DFT results

ZrS₂ (space group R3̄m); rVV10; lowest optical phonon at the zone centre (negative if imaginary) 20.04 cm⁻¹
B₅N₄P (space group I4̄); PET-OMat-S (machine-learned potential); volume 7.0 Å³/atom
Ti3Zn2In (space group Cmmm); PBEsol (remark: without LO-TO splitting); highest zone-center phonon frequency 263 cm-1
CaCsP (space group P6̄2m); TASK; hole mass (harmonic mean over directions) 1.365 m_e
wurtzite MgTe; PET-MAD-S 1.6 (machine-learned potential); volume 33.8 Å³/atom; vs measured: volume 33.00 Å³/atom (diffraction)
AlRbC₂O₆ (space group R3̄); r2SCAN-L; theoretical smallest direct gap 5.144 eV
InCu₂BSe₄ (space group I4̄); PBEsol; hole mass (harmonic mean over directions) 0.190 m_e; shear modulus (Hill average) 31.14 GPa; Young's modulus (Hill average) 82.38 GPa; elastic constant C11 104.4 GPa; elastic constant C12 60.99 GPa
La₂OS₂ (space group P4/nmm); rVV10; volume 24.6 Å³/atom
Ru2CdAl3 (space group Cmmm); PBEsol; lowest optical phonon at the zone centre (negative if imaginary) 91.05 cm⁻¹
InYNa₂O₄ (space group P2/m); r2SCANh; theoretical smallest direct gap 4.180 eV
double perovskite Cs2NaScBr6 (space group Fm-3m); sX-LDA; theoretical smallest direct gap 4.351 eV
KLaBaF6 (space group P3); r2SCAN (remark: doubtful); elastic constant C13 37.82 GPa; elastic constant C33 117.1 GPa; elastic constant C44 27.34 GPa; Poisson's ratio (Hill average) 0.305; longitudinal speed of sound in a polycrystal 4.547 km/s; transverse speed of sound in a polycrystal 2.409 km/s